First-principles data

Fe3Mn (#123), +1% equibiaxial strain in (110) by SevenNet-l3i5 (machine-learned potential) (remark: doubtful: it relaxed to a cell whose proportions differ from the given one's by over 8%) => volume 11.2 Å³ per atom
SrCuNiAs2 (I-4m2), +2.25% biaxial strain in the (110) plane by PET-OMat-S (machine-learned potential) => volume 18.8 Å³ per atom
Na3NbSe4 (#217) by DFT-r2SCAN => volume 25.9 Å³ per atom
HfNb2W2Zr (#44) by DFT-PBE => volume 19.3 Å³ per atom
Si2TiW (#6), -0.8% uniaxial deformation along [100] by DFT-PBEsol => volume 14.2 Å³ per atom
GeO6S2 (#14) by DFT-r2SCAN => volume 13.0 Å³ per atom
La2PbSnO6 (R-3), -1% biaxial strain in the (0001) plane by DFT (LDA) => volume 15.1 Å³ per atom
stannic oxide (#152) by DFT (LDA) => volume 14.5 Å³ per atom; vs observed: SnO2 (P42/mnm): volume = 11.92 Å³/atom (diffraction)
Si6C5Ge (Cm), at 4 GPa by PET-OMAD-S (machine-learned potential) => volume 11.5 Å³ per atom
Mg2GeZn2O5 (R3m) by MACE-MPA-0 (machine-learned potential) => volume 13.1 Å³ per atom
SeTe (#5), ordered C2 structure with 100% unlike-atom pairs by DFT-PBEsol => volume 27.9 Å³ per atom
BaBiNaNbO6 (#216), at 16 GPa by DFT-PBE => volume 13.8 Å³ per atom
LuRbSe2 (#166), -1.5% uniaxial deformation along [0001] by SevenNet-0+D3(BJ) (machine-learned potential) => volume 28.7 Å³ per atom; vs observed: unstrained LuRbSe2 (R-3m): volume = 29.06 Å³/atom (153 K, diffraction)
W3Pt2Si4 (C2/m) by MACE-MPA-0 (machine-learned potential) => volume 14.4 Å³ per atom
S3Se2Zn5 (#160), +2% uniaxial deformation along [1-100] by PET-MAD-S 1.6 (machine-learned potential) => volume 21.0 Å³ per atom
AsAuK2 (#63) by DFT-PBE => volume 30.5 Å³ per atom
Al3As8P3 (#174) by PET-OMat-S (machine-learned potential) => volume 26.2 Å³ per atom
Ti3Zn (#221) by PW91 => volume 16.1 Å³ per atom
Mg4Pd (#68) by PET-OMat-S (machine-learned potential) => volume 22.4 Å³ per atom
Ag3Ni3Sn2 (#38), -3% equibiaxial strain in (001) by DFT-PBEsol => volume 15.2 Å³ per atom
C3Hf2NZr2 (#166), +1% equibiaxial strain in (0001) by DFT-r2SCAN => volume 12.7 Å³ per atom
O6Sc2TiY (#155) by MACE-MPA-0 (machine-learned potential) => volume 12.2 Å³ per atom
AuCsSe (#63), +1.2% uniaxial deformation along [100] by DFT-PBE => volume 39.9 Å³ per atom; vs observed: unstrained AuCsSe (Cmcm): volume = 35.34 Å³/atom (diffraction)
PbSnSeTe (R3m), -3.6% biaxial strain in the (0001) plane by TPSS => volume 30.0 Å³ per atom
Cd3S2Se (#119) by Stillinger-Weber (force field) => volume 25.8 Å³ per atom
Bi2S3Sb2Te3 (#8) by MACE-MPA-0+D3(BJ) (machine-learned potential) => volume 28.8 Å³ per atom
rock-salt SnTe (Fm-3m), +1% biaxial strain in the (001) plane by DFT-PBE => volume 34.1 Å³ per atom; vs observed: unstrained SnTe (Fm-3m): volume = 31.11 Å³/atom (diffraction)
GeO4Ti (#173) by DFT-PBEsol => volume 21.4 Å³ per atom
Cl3K2Na (#164), -1.5% equibiaxial strain in (0001) by DFT-PBE => volume 28.3 Å³ per atom
potassium indium diphosphate (#5) by DFT-PBEsol => volume 16.1 Å³ per atom; vs observed: KInP2O7 (P21/c): volume = 14.16 Å³/atom (293 K, diffraction)
Al4InN6Sc (#8), -3% equibiaxial strain in (001) by DFT-PBE => volume 11.5 Å³ per atom
Ge5Si4Sn (#119), -1% uniaxial deformation along [110] by PET-MAD-S 1.6 (machine-learned potential) => volume 22.7 Å³ per atom